We ran PBEsol on BaGa2Ge2 (space group I4/mmm) and found that its ρ_calc is 6.172 g/cm^3, its mean nearest-neighbor separation is 2.804 angstrom, its unit-cell parameter a is 4.454 angstrom, its unit-cell parameter c is 11.45 angstrom and its average Ga-site bond length (4 nearest neighbors) is 2.639 angstrom. When La3ZnSn2 (space group P4/mmm) is calculated with PET-MAD-S 1.6 (machine-learned potential), the Voigt–Reuss–Hill shear modulus is 14.40 GPa, the modulus of elasticity (Hill average) is 39.21 GPa, the second-order elastic constant C11 is 52.67 GPa, the second-order elastic constant C12 is 36.49 GPa, the second-order elastic constant C13 is 49.66 GPa and the second-order elastic constant C33 is 80.57 GPa. We ran HSE06 on CaAuHg3 (space group I4mm) and found that its atomic volume is 25.0 Å3/atom. When ZnIn2TiO6 (space group R3) is calculated with LDA, the ΔH_f is -2.22 eV per atom. We ran PBEsol on CoFe2Cu2 (space group P2/m) and found that its atomic volume is 11.1 Å3/atom. We ran r²SCAN on Mg2ScAg (space group P4mm) and found that its ρ(300 K) is 15.5 μΩ-cm. When PbHfO3 (space group R3m) (-0.75% biaxial strain in the (0001) plane) is calculated with HSE06, the calculated E_g (direct) is 4.157 eV, the strain energy E_s is 1.713 meV/atom and the direction-averaged in-plane stress σ_ip (positive for tension) is -2.337 GPa. Experiment gives unstrained PbHfO3 (perovskite, Pbam) a band gap of 3.4 eV (optical measurement). When Nb2S5 (space group C2/m) is calculated with PBEsol, the atomic volume is 29.2 Å3/atom.